Within PBE+U, FeMg₂OF₄ (Cmcm) is found to have a lattice constant a of 3.840 Å, a lattice constant b of 10.10 Å and a lattice constant c of 10.41 Å.

Within optB88-vdW, WMoS₄ (P6̄m2) (remark: without LO-TO splitting) is found to have a highest zone-center phonon frequency of 451 cm-1.

AlBN₂ (P4̄m2) (biaxial ε_∥ = -3.6%, (001) plane) was studied in DFT (LDA), where its volume equals 8 Å³/atom.

Within r²SCANh, rhombohedral TiBaO₃ (-0.8% uniaxial deformation along [0001]) is found to have a computed smallest direct gap of 3.782 eV. In the lab, unstrained TiBaO3 (tetragonal, P4mm) shows a smallest direct gap of 3.05 eV (single crystal, 298 K, from k^2 extrapolation, optical absorption edge).

Cu₂Cs₂Cl₃I₃ (Cm) was studied in AM05+U, where its density of states within about 0.2 eV of the Fermi level equals 0.364 states/eV per atom, its spin polarisation near the Fermi level equals -48.66 % and its largest spin moment on one atom equals 0.391 μB.

GaCuAsBr (I2₁2₁2₁) (shear strain of +3.38% between the [100] and [010] directions) was studied in DFT-PBE, where its computed band gap equals 0.0 eV.

BiCuTe₂ (R3m) was studied in DFT-PBE, where its lattice constant a equals 4.467 Å, its lattice constant c equals 23.32 Å, its density equals 6.522 g/cm³, its mean distance to the nearest neighbour equals 2.743 Å, its shortest distance from Cu to its first shell of neighbours equals 2.596 Å and its longest distance from Cu to its first shell of neighbours equals 2.718 Å.

Within DFT-PBEsol, CuYOS (Pmm2) (at a pressure of 15 GPa) is found to have a lattice constant a of 3.677 Å, a lattice constant b of 4.177 Å, a lattice constant c of 3.830 Å, a density of 5.661 g/cm³, a mean distance to the nearest neighbour of 2.096 Å and a longest distance from Cu to its first shell of neighbours of 2.258 Å.

GaLiTe₂ (R3m) was studied in DFT-r2SCAN (remark: without LO-TO splitting), where its highest zone-center phonon frequency equals 384 cm-1. In the lab, GaLiTe2 (I-42d) shows a highest zone-centre phonon of 340 cm⁻¹ (Raman and infrared spectra).

TaZrLi (P6₃/mmc) was studied in PET-OMat-S (machine-learned potential), where its lowest optical phonon at the zone centre (negative if imaginary) equals 83.98 cm⁻¹.

AlInSb2 (F-43m) was studied in PBE+D3, where its formation energy equals -0.1 eV/atom.

Within DFT (LDA), SnMgN₂ (P3m1) is found to have a bulk modulus of 126 GPa.

Within PET-OMat-S (machine-learned potential), TiKH₃ (Pm3̄m) (remark: not the ground state) is found to have a formation energy of -0.1 eV/atom.

CdS (P6₃mc) (biaxial ε_∥ = +0.5%, (101̄0) plane) was studied in DFT-PBE, where its computed band gap equals 1.0 eV. As measured, unstrained CdS (zincblende, F-43m) has a band gap of 2.4 eV (300 K, direct).

Ni₅PtGe₂Si₄ (Pm) was studied in DFT-PBEsol, where its shortest distance from Si to its first shell of neighbours equals 2.283 Å and its longest distance from Si to its first shell of neighbours equals 2.772 Å.

Within DFT-PBE, MgCd3Zn4O8 (P3m1) (+2.25% biaxial strain in the (0001) plane, other dimensions held) (remark: doubtful) is found to have an energy relative to the unstrained cell of 9.066 meV/atom.

rock-salt PbSe (Fm3̄m) (at a pressure of 4 GPa) was studied in DFT-r2SCAN, where its lattice constant a equals 6.043 Å, its density equals 8.616 g/cm³, its mean distance to the nearest neighbour equals 3.021 Å, its shortest distance from Pb to its first shell of neighbours equals 3.021 Å, its longest distance from Pb to its first shell of neighbours equals 3.021 Å and its change in volume equals -6.462 %. In experiments on PbSe (cubic, Fm-3m) at ambient pressure, a = 6.117 Å. In experiments on PbSe (rock salt, Fm-3m) at ambient pressure, the density is 8.26 g/cm³.

Within DFT-r2SCAN, ZnCdMg₂S₄ (P3m1) (in the Mg₂CdZnSe₄ lattice) is found to have a computed smallest direct gap of 2.125 eV.

Ta₁₀Ge₃Si₃ (Fmm2) (+1.6% uniaxial deformation along [100]) was studied in DFT-PBE, where its density of states within about 0.4 eV of the Fermi level equals 0.378 states/eV per atom, its energy relative to the unstrained cell equals 3.301 meV/atom and its uniaxial stress, positive in tension equals 4.321 GPa.

SnSi₃Ge₄ (R3m) (biaxial ε_∥ = -0.75%, (0001) plane) was studied in DFT (LDA), where its density of states within about 0.2 eV of the Fermi level equals 0.064 states/eV per atom, its energy relative to the unstrained cell equals 1.329 meV/atom and its mean in-plane stress, positive in tension equals -1.204 GPa.

Within DFT-PBE, Ni₁₃Sc₃B₂ (P6/mmm) is found to have a formation energy of -0.4 eV/atom.

Ti₂TaBa₃O₉ (P4/mmm) was studied in LAK (remark: doubtful: it includes the strain energy of another functional's geometry), where its formation energy equals -3.4 eV/atom.

Within DFT-PBEsol, rock-salt LiF (remark: doubtful) is found to have a hole mass (harmonic mean over directions) of 2.277 m_e.

Sn₂PbCaO₆ (P4/mmm) was studied in DFT-PBEsol, where its volume equals 13 Å³/atom.